Computed values

r²SCAN run on Na2Cu2Si4O11 in P-1 finished: computed bandgap energy = 1.9 eV
HSE run on Ag2MnO2 in C2/m finished: computed bandgap energy = 0.0 eV
r2SCAN+rVV10 run on TaWTe in P4/nmm finished: computed bandgap energy = 0.0 eV
r²SCAN run on LaPmO3 in Cm (remark: 4f levels left out) finished: computed bandgap energy = 3.9 eV
HSE run on ZnSc2S4 thiospinel finished: computed bandgap energy = 1.6 eV [experiment: optical gap 2.1 eV (at 300 K, by optical measurement)]
HSE run on Cu5ScS4 in C2/m finished: computed bandgap energy = 1.5 eV
HSE run on TlCuZrS3 in Cmcm finished: computed bandgap energy = 1.6 eV
HSE run on CaCu2S2 in P-3m1 finished: computed bandgap energy = 1.5 eV
DD-r2SCANH with spin-orbit coupling run on Na2ZrF6 in P-31m finished: computed bandgap energy = 13.6 eV
HSEsol run on chalcopyrite ZnSiP2 in I-42d finished: computed bandgap energy = 1.9 eV [experiment: band gap 2.1 eV (chalcopyrite, earlier experiments on single crystals)]
GW (G0W0@HSE06) run on Rb7Br9 in P2/m, start: HSE06 finished: computed bandgap energy = 5.3 eV
r2SCANh run on Pb2ZnTeO6 in R3 finished: computed bandgap energy = 2.8 eV